## BiSeI (space group Pnma), using the BiSI cell parameters
r²SCAN+rVV10 results
remark: doubtful
directionally averaged hole effective mass (harmonic mean): 0.563 m0

## W$_2$CrMoO$_{12}$ (space group Imm2)
GGA-PBEsol results
remark: doubtful
directionally averaged hole effective mass (harmonic mean): 0.683 m0

## YAl$_5$N$_6$ (space group P-3m1), using the YGa$_5$N$_6$ cell parameters
GGA-PBEsol results
directionally averaged hole effective mass (harmonic mean): 0.448 m0

## ordered Ge$_{0.5}$Sn$_{0.5}$SSe, 2D sheet, uniaxial strain ε$_{xx}$ = -1.2%, x ∥ shortest lattice vector
GLLB-SC results
directionally averaged hole effective mass (harmonic mean): 0.445 m0

## ZrTi$_2$GeO$_8$ (space group P2), under uniaxial strain of +1.5% in the [010] direction
GGA-PBE results
remark: doubtful
directionally averaged hole effective mass (harmonic mean): 3.583 m0

## PbTiO$_2$Te (space group P4mm)
WC results
directionally averaged hole effective mass (harmonic mean): 0.484 m0

## TiSiO$_4$ (space group Cmmm), using the SnSiO$_4$ cell parameters
PBEsol+U results
directionally averaged hole effective mass (harmonic mean): 1.649 m0

## Bi$_2$O$_2$Se (space group R3m)
r²SCAN+rVV10 results
directionally averaged hole effective mass (harmonic mean): 0.700 m0
observed: Bi2O2Se (I4/mmm): hole mass = 0.3 m_e (single crystal, transverse, ARPES)

## KLiTa2O6 (space group R3), at 6 GPa
GGA-PBEsol results
directionally averaged hole effective mass (harmonic mean): 2.236 m0

## ordered Sc$_{0.5}$In$_{0.5}$N (space group C2)
r²SCAN+D3(BJ) results
directionally averaged hole effective mass (harmonic mean): 1.494 m0

## ordered Hf$_{0.25}$Ti$_{0.75}$O$_2$ (space group C2/m), under uniaxial strain of +3% in the [010] direction
GFN1-xTB (tight binding) results
directionally averaged hole effective mass (harmonic mean): 0.797 m0
energy relative to the unstrained structure: 6.487 meV per atom
σ$_{uniaxial}$ (tensile > 0): 6.872 GPa

## BaSrScTaO$_6$ (space group P4/nmm)
PW91 results
remark: doubtful
directionally averaged hole effective mass (harmonic mean): 1.264 m0